crystal & symmetry & system & observed & theory & remark & result \\
\hline
Ta$_3$V$_3$GaGe & R3 & +1.5% (10$\bar{1}$0) biaxial strain, out-of-plane dimension fixed & - & PET-MAD-S 1.6 (machine-learned potential) & - & energy relative to the unstrained structure 7.770 meV/atom; direction-averaged in-plane stress σ$_{ip}$ (positive for tension) 5.280 GPa \\
Si$_6$Ge$_5$Sn & P3m1 & - & - & MS2 & - & direction-averaged hole mass m$_h$ (harmonic mean) 0.206 m_0 \\
Hf3ZrO8 & P-42m & - & - & DFT (PBEsol) & - & volume 10.9 Å³ per atom \\
Pb$_3$HfZrTiO$_9$ & P3m1 & - & - & DFT (PBEsol) & - & volume 13.6 Å³ per atom \\
CdZnTe$_2$ & R3m & [11$\bar{2}$0] axis strained uniaxially by +2% & - & DFT (PBEsol) & - & calculated E$_{gap}$ 0.48 eV \\
L10 FePt & P4/mmm & - & FePt (L1_0, P4/mmm): Debye temperature = 340 K (correlated Debye model) & EAM (force field) & - & elastic constant C$_{44}$ 87.60 GPa; Poisson's ratio ν$_H$ in the Hill approximation 0.375; speed of sound (longitudinal, polycrystalline) 4.240 km s⁻¹; speed of sound (shear waves, polycrystal) 1.895 km s⁻¹; Debye temperature Θ$_D$ from the average sound velocity 271.8 K \\
orthorhombic NiGe & - & (001)-plane biaxial strain: -0.75% & unstrained NiGe (Pnma): volume = 13.40 Å³/atom (diffraction) & DFT (PBE) & - & volume 13.6 Å³ per atom \\
TaNiGa$_2$ & I4/mmm & - & - & PET-OMat-S (machine-learned potential) & doubtful: it relaxed to a cell whose proportions differ from the given one's by over 8% & min. optical phonon freq. at Γ (imag. as negative) -87.98 1/cm \\
bcc Fe & - & 8 GPa & Fe (Im-3m) at ambient pressure: saturation moment per atom = 2.22 μB (bulk) & DFT (PBEsol) & - & magnetization M 2.15 Bohr magnetons per atom \\
MoSi2-type Cr$_2$Al & - & - & - & DFT (PBEsol) & - & min. optical phonon freq. at Γ (imag. as negative) 219.0 1/cm \\
Ta$_5$MoN$_6$ & P$\bar{6}$m2 & - & - & PET-OMat-S (machine-learned potential) & - & volume 10.8 Å³ per atom \\
Mg2TlInH6 & P4/mmm & +3.6% biaxial strain in the (100) plane & - & DFT (PBE) & - & volume 13.6 Å³ per atom \\
rhombohedral GeTe & - & - & - & rev-vdW-DF2 & - & min. optical phonon freq. at Γ (imag. as negative) 86.42 1/cm \\
MgCu$_5$S$_3$Se$_3$ & P3m1 & - & - & PET-MAD-S 1.6 (machine-learned potential) & - & volume 19.5 Å³ per atom \\
YSc3GaN5 & Cm & - & - & PET-OMat-S (machine-learned potential) & - & ΔH$_f$ -1.48 eV atom⁻¹ \\
Li$_2$PbMgP$_2$O$_8$ & P$\bar{3}$ & [11$\bar{2}$0] axis strained uniaxially by -0.8% & - & DFT (PBE) & - & energy relative to the unstrained structure 0.296 meV/atom; axial stress under uniaxial loading (tensile positive) -1.004 GPa \\
Pb2ZrTiO6 & P4/mmm & - & - & DFT (PBE) & - & theoretical density 7.955 g cm⁻³; mean NN distance 2.173 Å; length of lattice vector a 5.746 Å; cell length c 4.106 Å; min. NN distance for Pb 2.873 Å \\
W2SeTe3 & P3m1 & - & - & DFT (PBE) & - & calculated E$_{gap}$ 0.74 eV \\
Sr$_2$ZrTiO$_6$ & Fm$\bar{3}$m & - & - & MACE-MPA-0 (machine-learned potential) & - & min. optical phonon freq. at Γ (imag. as negative) -140.8 1/cm \\
MgCdZn$_2$O$_4$ & P3m1 & P3m1 site ordering, fraction of unlike pairs = 40% & - & DFT (PBE) & - & volume 13.4 Å³ per atom \\
Sr$_2$TiSnO$_6$ & I4/m & [100] axis strained uniaxially by -0.8% & - & rigid-ion Morse (force field) & doubtful: this method may have relaxed the cell to another structure than the given one & volume 12.7 Å³ per atom \\
SrTi2B2O7 & R32 & +1.5% uniaxial strain along [11-20] & - & PET-OMat-S (machine-learned potential) & - & volume 16.2 Å³ per atom \\
HfZrNi$_2$Sn$_2$ & R3m & (11$\bar{2}$0)-plane biaxial strain: +4.5% & - & MACE-MPA-0 (machine-learned potential) & - & volume 20.1 Å³ per atom \\
Ba2SrSn3O9 & P4/mmm & - & - & SevenNet-0 (machine-learned potential) & - & volume 14.4 Å³ per atom \\
PbMg2SeTe2 & Cm & - & - & DFT (r2SCAN) & - & electron band mass 0.59 m_0 \\
Fe$_2$Co$_3$Ni$_3$ & Pmc2$_1$ & - & - & DFT (PBEsol) & - & magnetization M 1.46 Bohr magnetons per atom \\
W2MoO9 & P-3m1 & +2.4% biaxial strain in the (0001) plane & - & DFT (PBE) & - & volume 14.3 Å³ per atom \\
SnSi3C2Ge2 & Cm & - & - & MACE-MPA-0 (machine-learned potential) & - & Hill-averaged shear modulus G$_H$ 33.68 GPa; Hill-averaged Young's modulus 90.10 GPa; Poisson's ratio ν$_H$ in the Hill approximation 0.338; speed of sound (longitudinal, polycrystalline) 5.366 km s⁻¹; speed of sound (shear waves, polycrystal) 2.656 km s⁻¹; Debye temperature Θ$_D$ from the average sound velocity 350.9 K \\
CoAl$_2$O$_4$ & Fd$\bar{3}$m & - & highest zone-centre phonon = 755 cm⁻¹ (single crystal, Raman) & DFT (PBEsol) & not the ground state; without LO-TO splitting & highest phonon wavenumber at q = 0 (without LO–TO splitting) 753 1/cm \\
H$_4$MnO$_2$Br$_2$ & C2/m & [010] axis strained uniaxially by +1% & - & r2SCAN+rVV10 & not the ground state; doubtful & electron band mass 1.86 m_0 \\
MgZnO$_2$ & P3m1 & (0001)-plane biaxial strain: +0.5% & - & DFT (PBEsol) & - & volume 11.9 Å³ per atom \\
CdPbSb$_2$ & P$\bar{4}$m2 & 2 GPa & - & DFT (PBE) & - & mean Fermi velocity ⟨v$_F$⟩ 4.603 10⁵ m/s \\